DFT results

BiTl2FeO6 (space group R3) by PBEsol (remark: not the ground state) -> total magnetic moment per atom 0.5 μB/atom
ZrTi₂Pt intermetallic (space group Ama2) by PBEsol -> formation energy -0.6 eV per atom
Co2Pd2Ni3 (space group Cm) by OFR2 -> total magnetic moment per atom 0.9 μB/atom
C₂H₃N (space group P2₁/c), pressure: 6 GPa by PET-OMAD-S+D3(BJ) (machine-learned potential) (remark: without LO-TO splitting) -> highest Γ-point phonon frequency 3048 1/cm [experimental value: C2H3N (P21/c) at ambient pressure: highest zone-centre phonon = 3000 cm⁻¹ (81 K, infrared transmission)]
sodium silver hafnium telluride (NaAg₃HfTe₄) (space group P4̄3m), +2.4% strain applied along the [001] axis by GLLB-SC -> CBM effective mass 0.35 m_0
SrMg2Cd2 (space group I4/mmm) by HISS -> theoretical band gap E_g 0.0 eV
Mo₄Pd₃Pt intermetallic (space group Fmm2) by AM05 -> DOS near E_F (about ±0.2 eV) 0.841 states/eV per atom
Pb₂ScO₃F (space group P4/nmm) by HSE06 -> theoretical band gap E_g 3.1 eV
magnesium copper tungsten nitride (MgCu₂WN₄) (space group I4̄2m), +1.5% strain applied along the [100] axis by r2SCAN -> c-axis lattice parameter 8.854 Å, mass per unit volume 6.761 g/cm³, mean nearest-neighbor separation 1.933 Å, minimum first-shell distance around N 1.880 Å, longest N bond length in the first coordination shell 2.070 Å, average transverse strain -0.628 %
SrHfTeO₆ (space group P312) by r2SCAN -> formation energy -2.7 eV per atom
C6H7NO3 (space group P21/m), at 3 GPa by r2SCAN+D3(BJ) -> lattice parameter a 5.559 Å, b 5.691 Å, c-axis lattice parameter 8.494 Å, mass per unit volume 1.748 g/cm³, mean nearest-neighbor separation 1.170 Å, minimum first-shell distance around O 1.214 Å
WRu₆Ti₅ intermetallic (space group Cmmm) by r2SCAN+SOC -> volume 14 Å³ per atom
Hf2AlO (space group P63/mmc) by HISS -> volume 15 Å³ per atom
barium rhodium fluoride (BaRhF₆) (space group R3̄m) by TM -> total magnetic moment per atom 0.1 μB/atom
MgSc₂Ru intermetallic (space group P4/mmm) by LDA (remark: doubtful: it includes the strain energy of another functional's geometry) -> formation energy -0.4 eV per atom
W2MoSe6 (space group P-6m2), +0.75% biaxial strain in the (0001) plane by HSE06+D3 -> theoretical band gap E_g 1.5 eV